formula & space group & case & measured & method & remark & computed energy band gap [eV] \\
\hline
CsKH$_2$F$_4$ & I422 & - & - & DFT-HSE06 & - & 8.59 \\
tetragonal GeO$_2$ & - & (100)-oriented surface, film thickness 4.4 Å & bulk GeO2 (rutile, P42/mnm): band gap 4.68 eV & HSE06@PBE & - & 4.34 \\
YSc$_2$InGa$_2$N$_6$ & Cm & - & - & DFT-r2SCAN & - & 1.78 \\
Cu2TlSe2 & I4/mmm & (101) surface, 11.0 Å film & - & DFT-PBEsol & - & 0.00 \\
Mg$_3$ZnO$_4$ & C2/m & (010)-oriented surface, film thickness 6.0 Å & - & DFT-HSE06 & - & 3.00 \\
SiGe & C2/c & (001)-oriented surface, film thickness: 8.3 Å, termination: H & Si0.5Ge0.5 (alloy, amorphous): optical gap 1.43 eV (film, hydrogenated a-Si,Ge:H, about 50 at.% Ge, magnetron sputtered, Tauc plot) & HSE06@PBE & - & 2.07 \\
NbMoN$_2$ & P-6m2 & (11-20)-oriented surface, film thickness 5.9 Å & - & DFT-PBEsol & - & 0.00 \\
HfSnO$_4$ & Cmmm & - & - & HSE06@PBE & - & 4.37 \\
In2SeS & P3m1 & sheet, 1 layer & - & PBE+D3(BJ) & - & 1.72 \\
HfSnS$_4$ & Imma & - & - & HSE06@PBE & - & 1.17 \\
alpha-Th & - & - & band gap 0 eV (a metal, no gap) & DFT (LDA) & - & 0.00 \\
MoSSe & Cm & sheet, 1 layer & MoSSe (P3m1): optical gap 1.78 eV (film, 1 layer, 0 K, photoluminescence of the neutral exciton) & HSE06@PBE & - & 2.00 \\
Mo2Se3Te & Cm & sheet, 1 layer & Mo2Se3Te (alloy, P63/mmc): optical gap 1.42 eV (1 layer, photoluminescence peak) & HSE06@PBE & - & 1.91 \\
CaF$_2$ & Fm-3m & - & optical gap 11.11 eV (single crystal, synchrotron normal-incidence reflectance) & DFT (LDA) & - & 7.07 \\
MgInAlO$_4$ & R3m & (11-20)-oriented surface, film thickness 8.2 Å & - & DFT-PBEsol & - & 1.90 \\
Al12As9Sb2P & Pm & - & - & DFT (LDA) & - & 1.10 \\
GaB$_2$N$_3$ & Imm2 & (100)-oriented surface, film thickness 5.4 Å & - & HSE06@PBE & - & 3.64 \\
Cd3SeS2 & Cmc21 & (110) surface, 6.3 Å film & - & HSE06@PBE & - & 2.80 \\
2H-WSSe & P63mc & sheet, 3 layers & WSSe (P3m1): optical gap 1.9 eV (film, 1 layer, 0 K, photoluminescence) & LDA (VWN) & - & 0.38 \\
Ru$_3$Pt & Imm2 & - & - & DFT (LDA) & - & 0.00 \\
Sn$_3$GeSe$_8$ & P-3m1 & - & - & optB86b-vdW & doubtful: the gap is so narrow that the bands may be crossed or inverted & 0.06 \\
LaLuO$_3$ & P3m1 & (11-20)-oriented surface, film thickness 5.6 Å & LaLuO3 (Pnma): optical gap 5.6 eV (at an unstated temperature, on a single crystal) & PBE0@PBE & - & 4.87 \\
GaAl$_2$As$_3$ & P3m1 & - & - & PBE0@PBE & - & 2.57 \\
PtNiAl$_2$ & Pmn2$_1$ & - & - & SCAN & - & 0.00 \\
TlPb & R-3m & (11-20)-oriented surface, film thickness 10.3 Å & - & DFT-PBEsol & - & 0.00 \\
Sn2S3Se & Pm & sheet, 3 layers & - & HSEsol & - & 1.51 \\
GaSe & P6$_3$/mmc & - & GaSe (2H epsilon layered hexagonal, P-6m2): band gap 1.96 eV (300 K, photoconductivity spectroscopy) & DFT-PBEsol & - & 0.00 \\
GeSiN$_2$O & Cm & (010)-oriented surface, film thickness 9.0 Å & - & PBE+D3 & - & 1.83 \\
SnSiO$_4$ & I4$_1$/amd & (110)-oriented surface, film thickness 4.6 Å & - & HSE06@PBE & - & 3.24 \\
GeSiO4 & Cmmm & (010) surface, 12.3 Å film & - & HSE06@PBE & - & 4.37 \\
Ag$_2$HgSiTe$_4$ & I-42m & (100)-oriented surface, film thickness 6.3 Å & - & HSEsol & - & 1.64 \\
ZrTi$_2$N$_3$ & I4/mmm & (110)-oriented surface, film thickness 6.5 Å & - & DFT-PBE & - & 0.00 \\